Formula & Symmetry & Case & measured & Method & Remark & Result \\
\hline
AlF$_4$Ga$_2$InO$_4$ & No. 38 & - & - & HISS+SOC & - & V/N 12.0 Å^3/atom \\
orthorhombic CdHg$_{4}$SSe$_{4}$ & Imm2, No. 44 & - & - & PET-OMAD-S (machine-learned potential) & - & E$_{form}$ -0.27 eV per atom \\
orthorhombic Mn$_{2}$Co$_{3}$Al & Cmmm, No. 65 & ε$_{biax}$ = +2.25% in the (100) plane & - & DFT (PBEsol) & - & total magnetic moment per atom 1.34 μB/atom \\
monoclinic Cu$_{2}$HgSiSSe$_{3}$ & Cm, No. 8 & - & - & DFT (PBEsol) & - & bulk modulus B$_{0}$ 72 GPa \\
Sc2SiTe & R3m & on the lattice of Sc2GeTe & - & DFT (r2SCAN) & - & mean NN distance 2.793 angstrom; average nearest-neighbor distance at the 6-coordinate Si site 2.727 angstrom \\
SrZnO2 & R-3m & at 3 GPa & SrZnO2 (Pnma): band gap = 3.95 eV (nanostructure, optical absorption edge) & r2SCAN+D3(BJ) & - & theoretical direct band gap 3.576 eV \\
TaZrMn4 & F-43m & - & - & hybrid DFT (HSE06) & doubtful & polycrystalline longitudinal sound velocity 5.326 km/s; speed of sound (shear waves, polycrystal) 3.343 km/s; Debye temperature derived from elastic moduli 425.3 K \\
rutile-type ruthenium dioxide & - & - & resistivity = 40 μΩ cm (298 K), resistivity = 36 μΩ cm (along c, 295 K, AC four-probe) & DFT (PBEsol) & - & phonon-limited basal-plane resistivity at room temperature 38.58 micro-ohm cm; e-ph resistivity at room temperature (I ∥ c) 40.39 micro-ohm cm; electron-phonon coupling parameter 0.902; electronic mean free path ℓ at room temperature 4.355 nm \\
trigonal HfZr$_{3}$Sn$_{2}$N$_{2}$ & P3m1, No. 156 & - & - & MACE-MPA-0 (machine-learned potential) & - & E$_{form}$ -1.12 eV per atom \\
monoclinic TlNbOBr$_{4}$ & C2, No. 5 & under 1 GPa pressure & - & hybrid DFT (HSE06) & - & theoretical direct band gap 1.998 eV \\
tetragonal MgZn$_{4}$O$_{5}$ & I$\bar{4}$m2, No. 119 & - & - & DFT-LDA & - & V/N 11.4 Å^3/atom \\
tetragonal AuGaTe$_{2}$ & I$\bar{4}$2d, No. 122 & same cell size and shape as AuAlTe$_{2}$ & - & DFT (r2SCAN) & without LO-TO splitting & maximum zone-center phonon frequency (no LO-TO splitting) 199 cm-1 \\
trigonal CaMg$_{2}$Bi$_{2}$ & P$\bar{3}$m1, No. 164 & ε$_{biax}$ = -1.5% in the (0001) plane & - & hybrid DFT (HSE06) & - & theoretical band gap 1.24 eV \\
orthorhombic TaNbCN & Imm2, No. 44 & same cell size and shape as TaMoCN & - & r2SCAN+rVV10 & - & N(E) within ~0.2 eV of E$_{F}$ 0.553 states/eV per atom; mean magnitude of the group velocity on the Fermi surface 3.317 10⁵ m/s \\
tetragonal TiAgAl$_{6}$ & P4/mmm, No. 123 & - & - & rMS-RPBEl & - & E$_{form}$ -0.15 eV per atom \\
hexagonal Ba$_{2}$Ag$_{2}$AsSb & P$\bar{6}$m2, No. 187 & - & - & DFT (r2SCAN) & - & V/N 29.9 Å^3/atom \\
InAl2N3 & P-3m1 & +1% uniaxial strain along [1-100] & - & DFT (r2SCAN) & - & theoretical band gap 3.14 eV \\
Au2Ni3AgIn2 & C222 & - & - & SevenNet-0 (machine-learned potential) & - & V/N 16.0 Å^3/atom \\
monoclinic Ta$_{10}$MoW & C2/m, No. 12 & ε$_{biax}$ = +0.75% in the (001) plane & - & DFT (r2SCAN) & - & unit cell dimension a 5.753 angstrom; length of lattice vector b 9.293 angstrom; cell parameter along the c axis 8.450 angstrom; ρ$_{calc}$ 16.32 g/cm^3; mean NN distance 2.793 angstrom; shortest bond length from Mo to its first coordination sphere 2.774 angstrom \\
trigonal Na$_{2}$SrS$_{2}$ & P$\bar{3}$m1, No. 164 & - & - & hybrid DFT (HSE06) & - & theoretical direct band gap 3.981 eV \\
tetragonal Li$_{2}$AgAsS$_{4}$ & I$\bar{4}$2m, No. 121 & - & - & DFT (PBEsol) & - & Debye temperature derived from elastic moduli 249.5 K \\
tetragonal ZrTiCo$_{2}$Cu$_{2}$In$_{2}$ & P$\bar{4}$m2, No. 115 & - & - & DFT (PBEsol) & - & N(E) within ~0.2 eV of E$_{F}$ 0.909 states/eV per atom; Voigt–Reuss–Hill shear modulus 51.11 GPa; VRH-averaged elastic modulus E 138.1 GPa; elastic stiffness constant C$_{11}$ 233.4 GPa; elastic stiffness constant C$_{12}$ 96.45 GPa; elastic stiffness constant C$_{13}$ 132.8 GPa \\
tetragonal NbNi$_{2}$Mg & P4/mmm, No. 123 & - & - & PBEsol+DMFT & - & long-time d-shell moment in the paramagnet (maximum over sites) 0.129 μB; largest instantaneous d-shell moment m$_{inst}$ 1.766 μB; mass enhancement m*/m 1.282 \\
monoclinic Nb$_{3}$Si$_{5}$As & C2, No. 5 & - & - & HISS & - & N(E) within ~0.2 eV of E$_{F}$ 0.191 states/eV per atom; Voigt–Reuss–Hill shear modulus 163.7 GPa; VRH-averaged elastic modulus E 384.5 GPa; Poisson's ratio from the Hill-averaged bulk and shear moduli 0.174; polycrystalline longitudinal sound velocity 8.122 km/s; speed of sound (shear waves, polycrystal) 5.101 km/s \\
tetragonal HfZrCu & P4/mmm, No. 123 & same cell size and shape as HfTiCu & - & BEEF-vdW & - & N(E) within ~0.2 eV of E$_{F}$ 0.534 states/eV per atom \\
Mg4Zn3O7 & I4/mmm & - & - & hybrid DFT (HSE06) & - & theoretical direct band gap 4.549 eV \\
hexagonal Hf$_{2}$TiMnAl$_{3}$ & P6mm, No. 183 & - & - & DFT (r2SCAN) & doubtful & N(E) within ~0.2 eV of E$_{F}$ 0.468 states/eV per atom; spin polarization ratio near the Fermi energy 39.85 %; largest single-site spin moment (m$_{max}$) 3.416 μB \\
tetragonal LiAgB$_{2}$Se$_{4}$ & I$\bar{4}$, No. 82 & - & - & MACE-MPA-0 (machine-learned potential) & - & bulk modulus B$_{0}$ 64 GPa \\
trigonal Mg$_{2}$Cd$_{3}$HgSe$_{6}$ & P3m1, No. 156 & - & - & DFT (PBEsol) & - & bulk modulus B$_{0}$ 50 GPa \\
cubic ZrPd$_{2}$Ga & Fm$\bar{3}$m, No. 225 & - & - & HSE12 & - & V/N 16.4 Å^3/atom \\
hexagonal Mo$_{4}$AlSiN$_{2}$ & P$\bar{6}$m2, No. 187 & - & - & DFT (PBEsol) & - & N(E) within ~0.2 eV of E$_{F}$ 0.967 states/eV per atom \\
orthorhombic AgAl$_{5}$ & Pmmm, No. 47 & - & - & hybrid DFT (HSE06) & - & V/N 16.6 Å^3/atom \\